Zn<sub>6</sub>CuZr<sub>2</sub> [P6/mmm, no. 191]
functional: DFT (r2SCAN)
phonon-limited in-plane resistivity ρ<sub>ab</sub> at 300 K: 59.51 uOhm cm
ρ<sub>c</sub> (phonon-limited, 300 K): 20.52 uOhm cm
λ<sub>e</sub>-ph: 0.638
mean free path of electrons at 300 K: 4.086 nm

Ti<sub>2</sub>HfSi<sub>6</sub> [C222, no. 21]
functional: PBEsol+DMFT
theoretical E<sub>g</sub>: 0.00 eV

Sc<sub>2</sub>SbTe [P-6m2, no. 187], constrained to the Sc<sub>2</sub>SbSe lattice
functional: AM05+SOC
density of electronic states g(E) within roughly 0.2 eV on either side of the Fermi level: 0.510 states/eV per atom
average electron speed at the Fermi level: 4.361 10⁵ m/s

Ti3S2Se4 [P-3m1], on the lattice of Ge3S2Se4
functional: r2SCAN+rVV10
frequency of the lowest Γ-point optical mode (negative values denote imaginary frequencies): 20.61 cm⁻¹

CdAlSbSe [R3m]
functional: GW (G₀W₀@HSE06)
theoretical min. direct gap: 1.585 eV

SiO<sub>2</sub> [C222<sub>1</sub>, no. 20]
functional: hybrid DFT (HSE06)
theoretical min. direct gap: 7.520 eV
expt.: SiO2 (P42/mnm): optical gap = 8.75 eV (single crystal, 290 K, optical absorption threshold)

TiHfSi<sub>2</sub> [Amm2, no. 38]
functional: DFT (r2SCAN)
λ<sub>e</sub>-ph: 0.161
mean free path of electrons at 300 K: 16.24 nm

NaGaTe₂ [I-42d]
functional: hybrid DFT (HSE06)
theoretical E<sub>g</sub>: 2.32 eV